DFT results

orthorhombic GaTeI (space group Pnma), Te-site Sb (SbTe) / r2SCAN+rVV10, against HSE06's band edges / dopant acceptor level above the VBM: 0.72 eV / energy separation between the deepest defect level and the nearest band edge: 0.72 eV
trigonal Ta<sub>4</sub>Ga<sub>2</sub>C<sub>3</sub> (space group P-3m1) / r²SCAN / density: 12.42 g/cc / decomposition energy ΔE<sub>d</sub> (compound minus competing phases): 31 meV/atom / cohesive energy per atom: 7.26 eV per atom / density of states at the Fermi level: 0.25 per eV per atom
triclinic PbMn<sub>2</sub>O<sub>5</sub> (space group P-1) / r2SCAN+U+rVV10 / maximum local magnetic moment: 2.59 μ_B / volume magnetization μ<sub>0M</sub>: 0.00 T / E(lowest non-FM order) − E(FM): -2 meV per magnetic atom
trigonal Sc<sub>2</sub>ZrN<sub>3</sub> (space group P-3m1) / r²SCAN / density: 5.33 g/cc / decomposition energy ΔE<sub>d</sub> (compound minus competing phases): 11 meV/atom / cohesive energy per atom: 6.82 eV per atom / density of states at the Fermi level: 0.16 per eV per atom
Ta5Ag (space group Cmmm), (100) surface / r²SCAN / surface energy per unit area: 2.37 J/m^2
NaPb3SnV3O12 (space group P-3), (11-21) surface / r²SCAN / surface energy per unit area: 0.39 J/m^2
YPd4Cu6Au2 (space group Immm), (013) surface / r²SCAN / work function: 4.44 eV
monoclinic LaBO<sub>3</sub> (space group C2/c) / PBEsol ΔSCF, scaled to measurement / estimated E<sub>abs</sub> (Ce³⁺, lowest 4f→5d): 3.59 eV
orthorhombic Si<sub>2</sub>AsH<sub>4</sub> (space group Fddd) / r²SCAN / formation enthalpy: -0.01 eV per atom
α-NaAlO<sub>2</sub> (space group R-3m) / HSE / calculated E<sub>g</sub>^dir: 6.84 eV / density: 3.62 g/cc / decomposition energy ΔE<sub>d</sub> (compound minus competing phases): 46 meV/atom; vs measured: density = 3.61 g/cm³ (α-NaFeO2 type, high-pressure form, synthesised at 110 kbar and 900 C)
orthorhombic C<sub>3</sub>S<sub>2</sub> (space group Cmce), H at an interstitial site (H<sub>i</sub>) / the study of a defect (r2SCAN+rVV10, against HSE06's band edges) / defect formation enthalpy at mid-gap E<sub>F</sub> under the growth conditions most favourable to the defect: 1.56 eV
monoclinic Ga<sub>2</sub>Ge<sub>2</sub>O<sub>7</sub> (space group P2<sub>1</sub>/c) / derived from the study of a defect (r2SCAN, against HSE06's band edges), and from the study of self-trapping (r2SCAN, with the carrier's self-interaction removed) / ΔE for replacing h⁺ with H⁺: -1.71 eV
monoclinic Co<sub>5</sub>NiPt<sub>2</sub> (space group P2/m) / r²SCAN / modulus of elasticity in shear: 76 GPa / elastic modulus: 204 GPa
monoclinic Ba<sub>3</sub>IrO<sub>6</sub> (space group P2<sub>1</sub>/c) / HSE / calculated band gap: 1.88 eV
tetragonal AcWN<sub>3</sub> (space group P4<sub>1</sub>) / HSE / calculated E<sub>g</sub>^dir: 2.31 eV / calculated band gap including spin-orbit coupling: 1.51 eV / density: 11.21 g/cc / decomposition energy ΔE<sub>d</sub> (compound minus competing phases): -49 meV/atom
monoclinic AuAl(31-1) slab (space group C2/m) / r²SCAN / surface energy per unit area: 0.90 J/m^2
tetragonal ScZr<sub>4</sub>ZnSb<sub>2</sub> (space group I4/mcm) / r2SCAN+rVV10 / maximum local magnetic moment: 0.22 μ_B / volume magnetization μ<sub>0M</sub>: 0.00 T / absolute value of the spin polarization at E<sub>F</sub>: 0.00 % / E(lowest non-FM order) − E(FM): -4 meV per magnetic atom
rhombohedral ScGaO<sub>3</sub> (space group R-3) / HSE06+D3 / formation enthalpy: -2.88 eV per atom
monoclinic Nb<sub>2</sub>Mo<sub>3</sub>O<sub>14</sub>(010) slab (space group Pm) / r²SCAN / surface energy per unit area: 0.82 J/m^2
monoclinic Rb<sub>2</sub>BaCu<sub>4</sub>O<sub>8</sub> (space group C2/m) / r²SCAN / formation enthalpy: -1.25 eV per atom
orthorhombic Na<sub>2</sub>SrTeI<sub>2</sub> (space group Ibam) / HSE / calculated E<sub>g</sub>^dir: 3.62 eV
trigonal B<sub>14</sub>As<sub>3</sub>P<sub>11</sub> (space group P3m1) / r2SCAN+rVV10 / total magnetic moment per atom: 0.00 μB per atom
cubic Hf<sub>3</sub>Ru<sub>4</sub>Bi (space group Im-3m) / r2SCAN+rVV10 (remark: the magnetic order is undecided) / total magnetic moment per atom: 0.08 μB per atom
cubic BaSrIrTaO<sub>6</sub>(311) slab (space group F-43m) / r²SCAN (remark: may be polar) / surface energy per unit area: 1.61 J/m^2